First-principles data

Formula; Symmetry; System; lab value; Theory; Remark; Result
WRuCoPt; Pmmm; -; -; r2SCAN+rVV10; doubtful: it includes the strain energy of another functional's geometry; energy of formation -0.1 eV/atom
ScCuS2; P-421m; -; ScCuS2 (P3m1): smallest direct gap = 2.3 eV (optical absorption); RS-DDH; -; calculated smallest direct gap 1.653 eV
iron dioxide; P4_2nm; +1.6% axial strain along [100] at fixed cross-section; -; DFT-PBEsol; -; "mean distance to the nearest neighbour 1.834 Å; shortest distance from O to its first shell of neighbours 1.834 Å; longest distance from O to its first shell of neighbours 1.877 Å"
MgCdZn3Te5; R3m; -; -; PET-OMat-S+D3(BJ) (machine-learned potential); without LO-TO splitting; top optical phonon 287 cm-1
Co2IrAl3; P4/mmm; -; -; TPSS; doubtful: it includes the strain energy of another functional's geometry; energy of formation -0.7 eV/atom
cubic perovskite BaNbO3; Pm-3m; -; -; DFT (LDA); without LO-TO splitting; top optical phonon 586 cm-1
B2NP; Pmc21; -; -; DFT-HSE06; doubtful; mean electron mass 0.36 m_e
NiAl; Pmmn; -; -; DFT-PBEsol; -; lowest optical phonon at the zone centre (negative if imaginary) 107.1 cm⁻¹
ScPd5As; P4/mmm; -; -; DFT-r2SCAN; -; phonon-limited resistivity at 300 K 17 μΩ cm
ZrPd2Cd; Fm-3m; in the unit cell of ZrPd2In; -; sX-LDA; -; "density of states within about 0.2 eV of the Fermi level 0.656 states/eV per atom; mean Fermi velocity 5.008 10⁵ m/s"
SrAcGaO4; I4mm; -; -; DFT-r2SCAN; -; "lowest optical phonon at the zone centre (negative if imaginary) 97.32 cm⁻¹; mean electronic relative permittivity 4.084; long-wavelength refractive index (mean over directions) 2.021; birefringence (extraordinary less ordinary index) 0.010"
CaZnO2; P3_121; -; -; DFT-PBEsol; -; mean electron mass 0.38 m_e
β-beryllia; -; -; BeO (P63mc): bulk modulus = 220.1 GPa (adiabatic); DFT-r2SCAN; -; bulk modulus 209 GPa
SnPbSi2O8; Cmm2; -; -; DFT-PBEsol; -; mean electron mass 0.22 m_e
Ta4Rh3Au5; Cm; -; -; r2SCAN+D3(BJ)-ATM; -; calculated band gap 0.0 eV
Na2La4Ta2S11O; P1; at 3 GPa; -; DFT-r2SCAN; -; static permittivity 26
Ti4AlSiN2; P-6m2; -; -; PBEsol+DMFT; -; "largest lasting moment of a d shell in the paramagnet 0.081 μB; largest instantaneous moment of a d shell 1.559 μB; mass enhancement of the quasiparticles 1.160"
SrPdZn; P-6m2; -; -; PET-OMat-S (machine-learned potential); -; lowest optical phonon at the zone centre (negative if imaginary) 83.16 cm⁻¹
RbCdIrI3BrCl2; P1; -; -; DFT-PBEsol; -; calculated band gap 1.7 eV
AuBiOTe; P4/nmm; -; -; HISS+SOC; -; calculated band gap 0.4 eV
La2Rh3Zn; R-3m; -; -; DFT-r2SCAN; -; volume 19 Å³/atom
C40 vanadium disilicide; -; -; -; HSE12s; without LO-TO splitting; top optical phonon 459 cm-1
MgCd2Hg2Se5; I-4m2; -3.6% axial strain along [110] at fixed cross-section; -; MACE-MPA-0 (machine-learned potential); -; "energy relative to the unstrained cell 6.051 meV/atom; uniaxial stress, positive in tension -1.809 GPa"
calcium fluoride; Fm-3m; +2% axial strain along [110] at fixed cross-section; unstrained CaF2 (Fm-3m): band gap = 12.6 eV; HISS; -; calculated band gap 10.4 eV
rhombohedral germanium monotelluride; -; P = 1.5 GPa; "GeTe (R3m): thermal conductivity = 3 W/(m K) (1e+21 carriers per cm³, 300 K, lattice part, pristine, p-type); GeTe (R3m) at ambient pressure: thermal conductivity = 2.04 W/(m K) (lattice part); GeTe (rhombohedral, R3m): thermal conductivity = 8 W/(m K) (300 K, total, p-type with high carrier concentration)"; PET-MAD-S 1.6 (machine-learned potential); -; "mean lattice thermal conductivity at 300 K 5.738 W/(m K); lattice thermal conductivity across the c axis at 300 K 6.324 W/(m K); lattice thermal conductivity along the c axis at 300 K 4.566 W/(m K); mean lattice thermal conductivity at 300 K with a single isotope of each element 5.973 W/(m K)"
BaLaAuTe3; P2_1/m; -; -; B1WC; -; calculated band gap 1.1 eV
Ag2CuRu; I-4m2; -; -; PET-OMat-S (machine-learned potential); without LO-TO splitting; top optical phonon 204 cm-1
MgZn4SeTe4; R3m; P = 1 GPa; -; DFT-r2SCAN; -; "lowest optical phonon at the zone centre (negative if imaginary) 27.24 cm⁻¹; mean electronic relative permittivity 6.986; long-wavelength refractive index (mean over directions) 2.643"
W2Pt; I4/mcm; on the lattice of W2Co; -; DFT-PBEsol; -; lowest optical phonon at the zone centre (negative if imaginary) 94.37 cm⁻¹
NaLa2TaO6; P21/c; -2.4% biaxial strain in the (010) plane; -; DFT-r2SCAN; -; volume 14 Å³/atom
Ni2GaSb; P-6m2; -; -; DFT-r2SCAN; -; "density of states within about 0.2 eV of the Fermi level 0.500 states/eV per atom; mean Fermi velocity 6.712 10⁵ m/s; Drude plasma energy (mean over directions) 6.784 eV; Drude plasma energy (in the basal plane) 7.545 eV; Drude plasma energy (along c) 4.920 eV; resistivity times mean free path, ρλ (mean over directions) 8.568 10⁻¹⁶ Ω m²"
GeSi5C2; P3m1; -; -; TM; -; volume 14 Å³/atom